Relaxed structures from a DFT study of Sr on Bi's site in Bi2Te3 (R-3m)

They can include metastable forms and reference structures, such as a clean host or a free molecule. Learned potentials proposed many of the starting structures, and made any amorphous part.

A periodic cell (Bi19SrTe30, charge -1), relaxed in r2SCAN+rVV10:
50
Lattice="-10.9873 3.8061 0 -2.1975 6.3435 -10.4599 -2.1975 -8.8809 -10.4599" pbc="T T T"
Bi -13.192 -0.02 -18.886
Bi -8.819 -0.01 -18.855
Te -13.226 2.479 -17.172
Te -11.034 -1.345 -17.148
Te -6.626 -1.303 -17.119
Te -8.918 2.403 -17.124
Te -13.179 -2.492 -14.264
Te -8.775 -2.49 -14.281
Te -4.371 -2.476 -14.264
Te -6.562 1.319 -14.301
Te -11.027 1.289 -14.218
Te -13.112 5.106 -14.204
Bi -8.804 0.032 -12.56
Bi -10.992 -3.78 -12.529
Bi -6.578 -3.783 -12.521
Bi -13.184 0.008 -12.505
Bi -4.388 0.021 -12.512
Bi -10.946 3.847 -12.484
Bi -6.584 3.823 -12.524
Bi -13.189 7.635 -12.522
Te -8.792 -5.055 -10.475
Te -4.438 -5.106 -10.493
Te -10.995 -1.255 -10.484
Te -6.631 -1.227 -10.511
Te -8.752 2.522 -10.455
Te -4.389 2.54 -10.451
Te -13.127 2.61 -10.486
Te -6.603 6.315 -10.482
Te -10.983 6.355 -10.485
Sr -4.394 -2.534 -8.461
Bi -2.195 -6.34 -8.4
Bi -8.77 -2.577 -8.399
Bi -10.987 1.212 -8.372
Bi -8.817 5.03 -8.428
Bi -4.401 5.078 -8.414
Bi -2.236 1.247 -8.336
Bi -6.553 1.253 -8.339
Te -6.626 3.784 -6.66
Te -2.205 3.81 -6.663
Te -2.105 -3.938 -6.625
Te -8.779 -0.067 -6.638
Te -11.013 3.734 -6.64
Te -4.397 0.081 -6.528
Te -2.189 -1.232 -3.853
Te -6.551 -1.19 -3.798
Te -8.768 2.591 -3.812
Te -4.372 2.612 -3.828
Bi -6.582 1.3 -2.065
Bi -2.214 1.281 -2.091
Te -0.011 -0.001 -0.033

A periodic cell (Bi19SrTe30, charge +1), relaxed in r2SCAN+rVV10:
50
Lattice="-10.9873 3.8061 0 -2.1975 6.3435 -10.4599 -2.1975 -8.8809 -10.4599" pbc="T T T"
Bi -8.718 -0.09 -18.921
Bi -13.178 0.013 -18.868
Te -6.695 -1.497 -17.111
Te -10.965 -1.246 -17.119
Te -13.233 2.526 -17.119
Te -8.06 2.262 -17.025
Te -13.141 -2.503 -14.305
Te -4.398 -2.47 -14.289
Te -10.944 1.367 -14.332
Te -13.218 5.15 -14.286
Te -8.808 -2.505 -14.242
Te -6.652 1.179 -14.023
Bi -13.21 0.064 -12.677
Bi -10.917 3.91 -12.608
Bi -10.994 -3.83 -12.51
Bi -6.596 -3.803 -12.505
Bi -8.934 -0.023 -12.477
Bi -6.543 3.856 -12.53
Bi -13.184 7.61 -12.506
Bi -4.367 0.012 -12.442
Te -12.979 2.626 -10.566
Te -8.763 -5.061 -10.453
Te -4.36 -5.088 -10.544
Te -6.727 -1.205 -10.52
Te -4.399 2.513 -10.476
Te -6.599 6.319 -10.467
Te -10.949 6.377 -10.482
Te -8.846 2.546 -10.388
Te -2.228 6.33 -10.44
Te -11.073 -1.313 -10.286
Sr -4.343 -2.303 -8.779
Bi -8.919 -2.44 -8.518
Bi -10.92 1.39 -8.473
Bi -2.349 -6.508 -8.362
Bi -2.195 1.294 -8.352
Bi -4.407 4.965 -8.406
Bi -8.795 5.114 -8.375
Bi -6.542 1.27 -8.295
Te -8.82 -0.022 -6.663
Te -4.352 0.091 -6.579
Te -11.002 3.794 -6.634
Te -6.64 3.778 -6.618
Te -2.186 3.804 -6.64
Te -2.983 -4.112 -6.459
Te -6.501 -1.166 -3.862
Te -2.166 -1.261 -3.833
Te -8.777 2.587 -3.802
Te -4.36 2.619 -3.823
Bi -6.583 1.299 -2.06
Bi -2.192 1.32 -2.116

A periodic cell (Bi37SrTe57, charge -1), relaxed in r2SCAN+rVV10:
95
Lattice="-4.3949 10.1496 -10.4599 -15.3822 3.8061 0 -4.3949 12.687 10.4599" pbc="T T T"
Bi -17.596 12.676 -8.43
Bi -13.194 12.675 -8.441
Bi -8.806 12.692 -8.44
Te -4.401 7.604 -6.731
Te -15.381 11.419 -6.732
Te -10.985 11.424 -6.734
Te -6.601 11.412 -6.737
Te -17.59 15.215 -6.737
Te -13.212 15.189 -6.744
Te -8.79 15.218 -6.719
Te -13.192 17.763 -3.76
Te -10.989 6.357 -3.714
Te -6.597 6.356 -3.721
Te -17.578 10.168 -3.711
Te -13.193 10.167 -3.709
Te -8.794 10.162 -3.721
Te -4.398 10.171 -3.707
Te -15.388 13.971 -3.697
Te -11.007 13.978 -3.738
Te -6.584 13.975 -3.719
Te -17.574 17.77 -3.69
Te -8.773 17.768 -3.719
Bi -13.181 5.081 -2.027
Bi -8.775 5.082 -2.02
Bi -4.387 5.072 -2.036
Bi -15.378 8.892 -2.003
Bi -10.979 8.9 -2.019
Bi -6.581 8.9 -2.011
Bi -17.567 12.702 -2.007
Bi -13.164 12.704 -2.006
Bi -8.792 12.712 -2.04
Bi -19.764 16.51 -2.007
Bi -15.355 16.508 -1.995
Bi -10.983 16.502 -2.027
Bi -6.575 16.498 -2.006
Bi -17.552 20.301 -1.987
Bi -13.173 20.285 -2.032
Bi -8.784 20.301 -2.024
Te -10.993 3.801 -0.001
Te -6.598 3.799 -0.006
Te -2.203 3.8 -0.005
Te -13.189 7.609 -0.002
Te -8.793 7.608 0.004
Te -4.406 7.556 -0.027
Te -15.389 11.436 0.011
Te -10.981 11.414 -0.001
Te -6.645 11.447 -0.029
Te -13.155 15.224 0.015
Te -8.789 15.237 -0.004
Te -17.538 15.256 0.002
Te -19.77 19.029 0.029
Te -15.351 19.043 0.029
Te -10.989 19.03 0.007
Te -21.971 22.836 0.01
Te -17.574 22.828 0.014
Te -13.178 22.833 -0.002
Te -8.791 22.823 0.001
Bi -15.403 6.327 2.018
Bi -11.006 6.329 2.02
Bi -13.195 10.142 2.016
Sr -4.404 10.142 1.975
Bi -10.971 13.935 2.023
Bi -13.208 17.731 2.035
Bi -8.811 17.748 2.029
Bi -19.786 21.563 2.042
Bi -15.384 21.561 2.035
Bi -11.009 21.552 2.031
Bi -6.623 6.362 2.081
Bi -8.775 10.105 2.078
Bi -17.573 10.167 2.07
Bi -15.4 13.905 2.089
Bi -6.565 13.951 2.092
Bi -17.622 17.761 2.106
Te -15.369 8.844 3.718
Te -11.018 8.867 3.711
Te -13.142 12.669 3.73
Te -8.776 12.66 3.749
Te -10.977 16.465 3.734
Te -6.608 16.511 3.741
Te -17.562 20.329 3.747
Te -13.183 20.278 3.735
Te -6.704 8.794 3.834
Te -17.459 12.599 3.806
Te -15.38 16.474 3.758
Te -19.773 16.624 3.821
Te -6.582 11.426 6.74
Te -17.576 15.224 6.737
Te -13.182 15.226 6.745
Te -8.789 15.208 6.728
Te -15.346 11.402 6.775
Te -10.986 11.413 6.751
Te -19.782 19.069 6.757
Bi -15.368 13.951 8.442
Bi -10.97 13.963 8.443
Bi -6.585 13.968 8.445

A periodic cell (Bi37SrTe57, charge -1), relaxed in r2SCAN+rVV10:
95
Lattice="-4.3949 10.1496 -10.4599 -15.3822 3.8061 0 -4.3949 12.687 10.4599" pbc="T T T"
Bi -17.589 12.682 -8.416
Bi -13.189 12.685 -8.42
Bi -8.799 12.7 -8.424
Te -4.403 7.612 -6.698
Te -15.387 11.427 -6.691
Te -10.987 11.432 -6.699
Te -6.603 11.421 -6.703
Te -17.593 15.221 -6.7
Te -13.214 15.203 -6.695
Te -8.796 15.231 -6.68
Te -10.982 6.346 -3.755
Te -6.592 6.348 -3.754
Te -8.788 10.151 -3.755
Te -11.003 13.965 -3.767
Te -6.578 13.957 -3.751
Te -8.776 17.754 -3.759
Te -17.577 10.164 -3.746
Te -13.187 10.161 -3.746
Te -4.394 10.156 -3.74
Te -15.39 13.96 -3.739
Te -13.198 17.749 -3.739
Te -17.573 17.755 -3.731
Bi -13.186 5.077 -2.045
Bi -8.783 5.076 -2.035
Bi -4.393 5.07 -2.046
Bi -15.384 8.891 -2.016
Bi -10.984 8.892 -2.035
Bi -6.587 8.892 -2.02
Bi -17.574 12.7 -2.014
Bi -13.174 12.696 -2.021
Bi -8.793 12.701 -2.048
Bi -19.767 16.497 -2.014
Bi -15.361 16.499 -2.014
Bi -10.989 16.486 -2.029
Bi -6.584 16.493 -2.03
Bi -17.561 20.291 -2.005
Bi -13.187 20.282 -2.037
Bi -8.794 20.293 -2.048
Te -10.992 3.801 -0.001
Te -6.598 3.793 -0.009
Te -2.201 3.797 -0.004
Te -13.187 7.61 0.001
Te -8.796 7.605 0.006
Te -4.407 7.556 -0.024
Te -15.388 11.438 0.018
Te -10.99 11.421 -0.005
Te -6.645 11.444 -0.023
Te -13.162 15.226 0.013
Te -8.786 15.234 -0.006
Te -17.542 15.252 0.001
Te -19.774 19.029 0.027
Te -15.354 19.034 0.026
Te -10.987 19.031 0.006
Te -21.969 22.836 0.005
Te -17.573 22.831 0.012
Te -13.175 22.841 0
Te -8.788 22.825 -0.003
Bi -15.394 6.334 2.035
Bi -10.999 6.334 2.041
Bi -13.183 10.145 2.038
Sr -4.399 10.145 1.992
Bi -10.966 13.944 2.041
Bi -13.201 17.742 2.049
Bi -8.803 17.756 2.039
Bi -15.377 21.567 2.046
Bi -10.999 21.559 2.042
Bi -6.618 6.365 2.092
Bi -8.776 10.111 2.093
Bi -17.565 10.174 2.092
Bi -15.392 13.918 2.103
Bi -6.561 13.957 2.102
Bi -17.613 17.765 2.109
Bi -19.781 21.574 2.053
Te -6.713 8.803 3.829
Te -15.369 8.855 3.759
Te -11.017 8.869 3.763
Te -17.459 12.615 3.84
Te -13.143 12.678 3.767
Te -8.779 12.669 3.782
Te -15.384 16.487 3.793
Te -10.981 16.482 3.767
Te -6.609 16.521 3.77
Te -19.776 16.626 3.841
Te -17.565 20.338 3.776
Te -13.184 20.295 3.77
Te -15.337 11.392 6.731
Te -10.986 11.402 6.713
Te -6.584 11.41 6.7
Te -17.573 15.216 6.698
Te -13.176 15.217 6.707
Te -8.785 15.207 6.693
Te -19.773 19.072 6.723
Bi -15.374 13.945 8.42
Bi -10.973 13.96 8.427
Bi -6.589 13.963 8.423

A periodic cell (Bi19SrTe30, charge -1), relaxed in HSE06:
50
Lattice="-10.9873 3.8061 0 -2.1975 6.3435 -10.4599 -2.1975 -8.8809 -10.4599" pbc="T T T"
Bi -13.194 -0.016 -18.893
Bi -8.823 -0.008 -18.862
Te -11.039 -1.338 -17.174
Te -6.621 -1.297 -17.154
Te -13.216 2.484 -17.189
Te -8.944 2.399 -17.138
Te -8.782 -2.491 -14.253
Te -6.568 1.312 -14.265
Te -13.177 -2.491 -14.239
Te -4.374 -2.48 -14.23
Te -11.029 1.289 -14.197
Te -13.12 5.099 -14.187
Bi -8.807 0.03 -12.55
Bi -10.994 -3.782 -12.521
Bi -6.581 -3.775 -12.507
Bi -13.18 0.009 -12.497
Bi -4.387 0.021 -12.501
Bi -10.953 3.849 -12.477
Bi -6.589 3.824 -12.511
Bi -13.188 7.631 -12.51
Te -8.796 -5.057 -10.479
Te -4.439 -5.113 -10.495
Te -10.995 -1.257 -10.487
Te -6.627 -1.227 -10.503
Te -8.757 2.525 -10.461
Te -4.388 2.542 -10.453
Te -13.127 2.605 -10.483
Te -6.603 6.316 -10.486
Te -10.979 6.353 -10.488
Sr -4.394 -2.542 -8.468
Bi -2.184 -6.338 -8.405
Bi -8.771 -2.58 -8.409
Bi -10.982 1.208 -8.381
Bi -6.552 1.259 -8.351
Bi -2.231 1.251 -8.35
Bi -8.815 5.03 -8.44
Bi -4.4 5.077 -8.426
Te -8.772 -0.062 -6.671
Te -11.009 3.742 -6.674
Te -6.625 3.791 -6.691
Te -2.207 3.815 -6.691
Te -2.073 -3.945 -6.644
Te -4.39 0.115 -6.571
Te -6.551 -1.205 -3.777
Te -2.184 -1.244 -3.814
Te -8.771 2.584 -3.782
Te -4.378 2.619 -3.785
Bi -6.587 1.293 -2.057
Bi -2.214 1.28 -2.085
Te -0.013 -0.004 -0.035

A periodic cell (Bi19SrTe30, net moment 1 μB), relaxed in HSE06:
50
Lattice="-10.9873 3.8061 0 -2.1975 6.3435 -10.4599 -2.1975 -8.8809 -10.4599" pbc="T T T"
Bi -13.182 -0.017 -18.884
Bi -8.808 -0.011 -18.858
Te -11.028 -1.331 -17.164
Te -13.197 2.481 -17.173
Te -6.606 -1.293 -17.147
Te -8.93 2.399 -17.129
Te -13.198 -2.502 -14.251
Te -8.802 -2.501 -14.26
Te -6.59 1.303 -14.275
Te -4.394 -2.487 -14.237
Te -11.038 1.28 -14.217
Te -13.144 5.098 -14.201
Bi -8.819 0.015 -12.56
Bi -11.017 -3.786 -12.525
Bi -6.6 -3.784 -12.513
Bi -13.195 0.002 -12.512
Bi -4.405 0.018 -12.511
Bi -10.973 3.843 -12.486
Bi -6.614 3.815 -12.513
Bi -13.212 7.63 -12.514
Te -8.799 -5.055 -10.476
Te -4.434 -5.116 -10.492
Te -11 -1.257 -10.484
Te -6.639 -1.217 -10.5
Te -8.77 2.531 -10.461
Te -4.395 2.542 -10.452
Te -13.136 2.604 -10.488
Te -10.987 6.343 -10.489
Te -6.612 6.313 -10.488
Sr -4.389 -2.541 -8.47
Bi -2.165 -6.342 -8.393
Bi -8.757 -2.577 -8.402
Bi -10.976 1.213 -8.379
Bi -8.808 5.034 -8.431
Bi -4.39 5.078 -8.422
Bi -6.542 1.269 -8.334
Bi -2.224 1.256 -8.337
Te -8.765 -0.054 -6.665
Te -11.002 3.743 -6.666
Te -6.617 3.802 -6.678
Te -2.199 3.821 -6.684
Te -2.061 -3.939 -6.632
Te -4.384 0.117 -6.563
Te -6.575 -1.204 -3.78
Te -2.21 -1.245 -3.814
Te -8.793 2.579 -3.787
Te -4.403 2.61 -3.793
Bi -6.61 1.291 -2.056
Bi -2.239 1.284 -2.088
Te -0.02 -0.003 -0.032

A periodic cell (Bi19SrTe30, charge +1), relaxed in HSE06:
50
Lattice="-10.9873 3.8061 0 -2.1975 6.3435 -10.4599 -2.1975 -8.8809 -10.4599" pbc="T T T"
Bi -8.707 -0.101 -18.928
Bi -13.179 0.007 -18.874
Te -10.956 -1.243 -17.152
Te -6.692 -1.477 -17.13
Te -13.251 2.515 -17.15
Te -8.024 2.215 -17.042
Te -13.142 -2.509 -14.276
Te -4.389 -2.481 -14.262
Te -10.966 1.352 -14.284
Te -8.808 -2.51 -14.209
Te -13.204 5.152 -14.23
Te -6.656 1.185 -13.997
Bi -13.22 0.057 -12.671
Bi -10.905 3.911 -12.613
Bi -10.994 -3.836 -12.507
Bi -6.594 -3.812 -12.5
Bi -8.929 -0.017 -12.482
Bi -6.543 3.861 -12.528
Bi -13.191 7.623 -12.5
Bi -4.376 0.015 -12.443
Te -12.966 2.634 -10.576
Te -4.359 -5.106 -10.55
Te -6.742 -1.201 -10.526
Te -4.4 2.513 -10.475
Te -6.599 6.32 -10.469
Te -10.948 6.374 -10.487
Te -8.763 -5.061 -10.45
Te -8.85 2.548 -10.392
Te -2.228 6.33 -10.439
Te -11.071 -1.313 -10.284
Sr -4.343 -2.307 -8.792
Bi -8.957 -2.425 -8.537
Bi -10.879 1.42 -8.5
Bi -2.354 -6.517 -8.371
Bi -2.198 1.291 -8.351
Bi -4.404 4.977 -8.402
Bi -8.788 5.114 -8.377
Bi -6.541 1.275 -8.3
Te -8.813 -0.015 -6.692
Te -10.997 3.802 -6.658
Te -2.187 3.802 -6.665
Te -4.362 0.121 -6.591
Te -6.634 3.78 -6.642
Te -3.009 -4.157 -6.481
Te -2.186 -1.254 -3.796
Te -6.487 -1.146 -3.831
Te -8.783 2.587 -3.776
Te -4.356 2.608 -3.809
Bi -6.582 1.308 -2.055
Bi -2.194 1.326 -2.111

A periodic cell (Bi19SrTe30, charge -1), relaxed in DD-RSH-CAM:
50
Lattice="-10.9873 3.8061 0 -2.1975 6.3435 -10.4599 -2.1975 -8.8809 -10.4599" pbc="T T T"
Bi -13.192 -0.02 -18.886
Bi -8.819 -0.01 -18.855
Te -13.226 2.479 -17.172
Te -11.034 -1.345 -17.148
Te -6.626 -1.303 -17.119
Te -8.918 2.403 -17.124
Te -13.179 -2.492 -14.264
Te -8.775 -2.49 -14.281
Te -4.371 -2.476 -14.264
Te -6.562 1.319 -14.301
Te -11.027 1.289 -14.218
Te -13.112 5.106 -14.204
Bi -8.804 0.032 -12.56
Bi -10.992 -3.78 -12.529
Bi -6.578 -3.783 -12.521
Bi -13.184 0.008 -12.505
Bi -4.388 0.021 -12.512
Bi -10.946 3.847 -12.484
Bi -6.584 3.823 -12.524
Bi -13.189 7.635 -12.522
Te -8.792 -5.055 -10.475
Te -4.438 -5.106 -10.493
Te -10.995 -1.255 -10.484
Te -6.631 -1.227 -10.511
Te -8.752 2.522 -10.455
Te -4.389 2.54 -10.451
Te -13.127 2.61 -10.486
Te -6.603 6.315 -10.482
Te -10.983 6.355 -10.485
Sr -4.394 -2.534 -8.461
Bi -2.195 -6.34 -8.4
Bi -8.77 -2.577 -8.399
Bi -10.987 1.212 -8.372
Bi -8.817 5.03 -8.428
Bi -4.401 5.078 -8.414
Bi -2.236 1.247 -8.336
Bi -6.553 1.253 -8.339
Te -6.626 3.784 -6.66
Te -2.205 3.81 -6.663
Te -2.105 -3.938 -6.625
Te -8.779 -0.067 -6.638
Te -11.013 3.734 -6.64
Te -4.397 0.081 -6.528
Te -2.189 -1.232 -3.853
Te -6.551 -1.19 -3.798
Te -8.768 2.591 -3.812
Te -4.372 2.612 -3.828
Bi -6.582 1.3 -2.065
Bi -2.214 1.281 -2.091
Te -0.011 -0.001 -0.033

A periodic cell (Bi19SrTe30, net moment 1 μB), relaxed in DD-RSH-CAM:
50
Lattice="-10.9873 3.8061 0 -2.1975 6.3435 -10.4599 -2.1975 -8.8809 -10.4599" pbc="T T T"
Bi -13.182 -0.019 -18.878
Bi -8.805 -0.013 -18.855
Te -13.207 2.475 -17.155
Te -11.026 -1.337 -17.139
Te -6.611 -1.299 -17.116
Te -8.907 2.406 -17.115
Te -13.2 -2.5 -14.28
Te -8.792 -2.499 -14.288
Te -4.387 -2.484 -14.268
Te -6.582 1.311 -14.307
Te -11.033 1.279 -14.231
Te -13.136 5.111 -14.219
Bi -8.814 0.016 -12.569
Bi -11.016 -3.783 -12.535
Bi -6.596 -3.79 -12.527
Bi -13.196 0 -12.52
Bi -4.403 0.018 -12.521
Bi -10.967 3.842 -12.495
Bi -6.606 3.815 -12.524
Bi -13.209 7.635 -12.523
Te -8.798 -5.051 -10.473
Te -4.431 -5.11 -10.492
Te -10.999 -1.257 -10.482
Te -6.642 -1.217 -10.509
Te -8.768 2.528 -10.454
Te -13.134 2.61 -10.493
Te -10.99 6.343 -10.485
Te -6.614 6.313 -10.482
Te -4.396 2.538 -10.45
Sr -4.391 -2.532 -8.462
Bi -2.174 -6.344 -8.39
Bi -8.759 -2.573 -8.396
Bi -10.985 1.216 -8.37
Bi -8.813 5.034 -8.419
Bi -4.394 5.079 -8.414
Bi -6.545 1.263 -8.324
Bi -2.228 1.251 -8.321
Te -6.621 3.794 -6.65
Te -2.202 3.817 -6.657
Te -2.098 -3.936 -6.608
Te -8.776 -0.059 -6.632
Te -11.007 3.734 -6.629
Te -4.394 0.085 -6.518
Te -6.571 -1.193 -3.8
Te -2.206 -1.234 -3.85
Te -8.787 2.586 -3.816
Te -4.397 2.604 -3.837
Bi -6.604 1.297 -2.064
Bi -2.237 1.285 -2.095
Te -0.019 0.003 -0.029

A periodic cell (Bi19SrTe30, charge +1), relaxed in DD-RSH-CAM:
50
Lattice="-10.9873 3.8061 0 -2.1975 6.3435 -10.4599 -2.1975 -8.8809 -10.4599" pbc="T T T"
Bi -8.715 -0.095 -18.922
Bi -13.179 0.008 -18.863
Te -6.696 -1.476 -17.109
Te -10.957 -1.246 -17.122
Te -13.245 2.515 -17.123
Te -8.037 2.227 -17.026
Te -13.139 -2.505 -14.306
Te -4.389 -2.477 -14.29
Te -10.959 1.359 -14.315
Te -13.205 5.155 -14.261
Te -8.806 -2.505 -14.236
Te -6.655 1.181 -14.02
Bi -13.216 0.056 -12.682
Bi -10.901 3.909 -12.622
Bi -10.994 -3.831 -12.516
Bi -6.593 -3.812 -12.511
Bi -8.935 -0.017 -12.485
Bi -4.372 0.011 -12.45
Bi -6.545 3.858 -12.536
Bi -13.191 7.624 -12.512
Te -12.968 2.631 -10.576
Te -8.766 -5.062 -10.453
Te -4.359 -5.096 -10.547
Te -6.739 -1.202 -10.528
Te -4.399 2.515 -10.474
Te -6.598 6.322 -10.468
Te -10.95 6.373 -10.486
Te -8.849 2.548 -10.389
Te -2.228 6.332 -10.438
Te -11.073 -1.316 -10.282
Sr -4.344 -2.306 -8.782
Bi -8.934 -2.436 -8.518
Bi -10.905 1.401 -8.479
Bi -2.35 -6.51 -8.361
Bi -4.407 4.977 -8.394
Bi -8.791 5.112 -8.367
Bi -6.543 1.271 -8.29
Bi -2.199 1.287 -8.341
Te -8.819 -0.023 -6.666
Te -4.362 0.099 -6.566
Te -11 3.792 -6.63
Te -6.637 3.775 -6.614
Te -2.189 3.8 -6.638
Te -2.997 -4.138 -6.459
Te -6.487 -1.14 -3.859
Te -2.181 -1.246 -3.828
Te -8.78 2.592 -3.802
Te -4.353 2.609 -3.838
Bi -6.58 1.31 -2.065
Bi -2.192 1.327 -2.121
